compound, symmetry, system, expt., method, remark, V/N [Å³/atom]
MnAu₂, "I4/mmm, tetragonal", -, -, HSE, -, 17.1
Cs₂Pb₂BrCl₅, "Cm, monoclinic", -, -, r²SCAN, -, 35.1
TaNb2MoP4, Pmm2, -, -, PET-OMat-S (machine-learned potential), -, 15.7
Ga2AlP3, C2221, -, -, DFT-LDA, -, 19.8
SnSi₃O₈, "P1, triclinic", -, -, GGA-PBEsol, -, 17.5
Al2Se5, I4/m, -1% uniaxial strain along [100], -, AM05, -, 24.1
MoPt2-type WPt₂, -, under biaxial strain of +3% in the (001) plane, -, r²SCAN, -, 15.8
SnGeSi, "C2/m, monoclinic", under biaxial strain of -1.6% in the (100) plane, -, GFN1-xTB (tight binding), -, 25.2
SrSiF₆, "R3̄, rhombohedral", -, -, PET-MAD-S 1.6 (machine-learned potential), -, 13.7
Ti₄Fe, "I4/m, tetragonal", under biaxial strain of +1.6% in the (001) plane, -, r²SCAN, -, 15.7
Ni₂ZrGe₂, "I4/mmm, tetragonal", -, -, MACE-MPA-0 (machine-learned potential), -, 14.8
Hf₄RhIn, "P4/mmm, tetragonal", -, -, vdW-DF2, -, 21.9
Sr₂CuO₃, "Immm, orthorhombic", -, volume = 14.54 Å³/atom (diffraction), HSE, -, 14.5
LaPdInGa₂, "I4̄m2, tetragonal", -, -, HSE, -, 21.1
PbO, "P2₁3, cubic", -, "PbO (P4/nmm): volume = 19.65 Å³/atom (30 K, diffraction)", HSE, -, 20.2
GeSi₄C₄Sn, "P3m1, trigonal", -, -, GGA-PBEsol, -, 13.0
Ga₂Al₂N₃As, "Cm, monoclinic", -, -, HSE, -, 13.5
Ba₂MgBi₂, "Cmc2₁, orthorhombic", -, -, PET-MAD-S 1.6 (machine-learned potential), -, 40.7
Al₂ZrTi, "P4mm, tetragonal", -, -, PET-OMAD-S (machine-learned potential), -, 17.6
NaGaSnS₄, "I4̄, tetragonal", -, -, mBEEF, -, 26.6
Ni₃Ag, "Pmm2, orthorhombic", -, -, HISS, doubtful: the cell isn't fully relaxed, 13.9
GaAl₂AsN₂, "P3m1, trigonal", -, -, PET-OMat-S (machine-learned potential), -, 14.3
GeSnO₄, "Pmmm, orthorhombic", -, -, GGA-PBEsol, -, 10.9
K₂SeS, "P6₃mc, hexagonal", -, -, r²SCAN, -, 32.1
Ir2CuAgAl4, C222, -, -, r²SCAN, -, 13.9
CdZn₇S₆Se₂, "P3m1, trigonal", -, -, r²SCAN, -, 21.0
PdAg, "P6̄m2, hexagonal", -, -, optB88-vdW, -, 16.5
ScTiNi₄Al₂, "P4/mmm, tetragonal", -, -, GGA-PBEsol, -, 12.9
CoBi₂O₆, "P3̄1m, trigonal", uniaxially strained by +0.8% along [0001], -, HSE, -, 12.8
3R-InSe, -, uniaxially strained by -0.8% along [112̄0], -, rev-vdW-DF2, -, 29.8
NO₂, "P1̄, triclinic", P = 2 GPa, "NO2 (P21/c) at ambient pressure: volume = 13.54 Å³/atom (228 K, diffraction)", DFT-LDA, -, 10.2
SnGe₂Si₅, "P4̄2m, tetragonal", uniaxially strained by -1% along [001], -, PET-OMAD-S (machine-learned potential), -, 22.1